Simulation summary

Compound; Space group; Theory; Result; experiment
Ga2In3PdCa3; P-62m; DFT-r2SCAN; ΔHf -0.6 eV per atom; -
ZnBaSiO4; P6_3; DFT-PBE; "ρ 4.53 g/cm3; energy above the lowest-energy combination of other phases 18 meV atom⁻¹; cohesive energy Ec 5.40 eV per atom"; -
Ta4As3Te; P-6m2; DFT-r2SCAN; magnetic moment 0.0 μ_B/atom; -
HfLa2O5; C2/c; DFT-PBE; "ρ 7.20 g/cm3; energy above the lowest-energy combination of other phases 48 meV atom⁻¹; cohesive energy Ec 7.26 eV per atom"; -
defect pyrochlore Fe2RbF6; -; r²SCAN+U; magnetic moment 0.0 μ_B/atom; -
CdAlPS; Pmn21; r²SCANh; magnetic moment 0.0 μ_B/atom; -
Cs3OCl; Cmcm; DFT-r2SCAN; atomic volume 35 Å3/atom; Cs3OCl (Pnma): volume 34.30 Å³/atom (diffraction)
AgBi3S5; C2/m; DFT-PBEsol; magnetic moment 0.0 μ_B/atom; -
ZrAc2S5; Pbam; DFT-r2SCAN; atomic volume 24 Å3/atom; -
ThCsI3; Imm2; r²SCAN+rVV10; "ρ 5.51 g/cm3; cohesive energy Ec 3.64 eV per atom; density of states at the Fermi level 0.244 per eV per atom"; -
AlCuSi2N4; I-4; DFT-r2SCAN; magnetic moment 0.0 μ_B/atom; -
Li4Sn; Imma; DFT-r2SCAN; "ρ 2.62 g/cm3; cohesive energy Ec 2.22 eV per atom; density of states at the Fermi level 0.26 per eV per atom"; -
BiAsPoO2; P2_1/c; r²SCAN+rVV10; "ρ 7.97 g/cm3; cohesive energy Ec 3.57 eV per atom"; -
EuCN2; Pnnm; r²SCAN+rVV10; magnetic moment 1.8 μ_B/atom; -
AgK3Cs2As2; R-3m; r²SCAN+rVV10; "ρ 3.86 g/cm3; energy above the lowest-energy combination of other phases 19 meV atom⁻¹; cohesive energy Ec 2.17 eV per atom"; -
CoF3; C2/c; DFT-r2SCAN; atomic volume 12 Å3/atom; CoF3 (R-3c): volume 12.09 Å³/atom (diffraction)